Crystal; Symmetry; Case; Method; Remark; Atomic volume [Å^3/atom]; lab value
ordered Zn0.25Cd0.75O; P-43m; +2.25% uniaxial strain along [001]; r²SCAN; -; 15; -
Ti2NbMoSi4; Pmm2; -; PET-OMAD-S (machine-learned potential); -; 15; -
CoAu2Ag; C2/m; -0.8% uniaxial strain along [100]; GGA-PBEsol; -; 15; -
TiVO4; I-4m2; started as F222; GGA-PBE; -; 11; -
Bi2RuFeO6; R3; -2% biaxial strain in the (11-20) plane; GGA-PBEsol; -; 12; -
TlFeO3; R-3c; -; r²SCAN; doubtful; 12; TlFeO3 (Pnma): volume 11.28 Å³/atom (diffraction)
BaCu3O4; Cmmm; +2% biaxial strain in the (001) plane; PET-OMat-S (machine-learned potential); -; 16; unstrained BaCu3O4 (Cmmm): volume 14.80 Å³/atom (diffraction)
ordered Hf0.75Zr0.25Se2; Amm2; -; SevenNet-0 (machine-learned potential); -; 24; -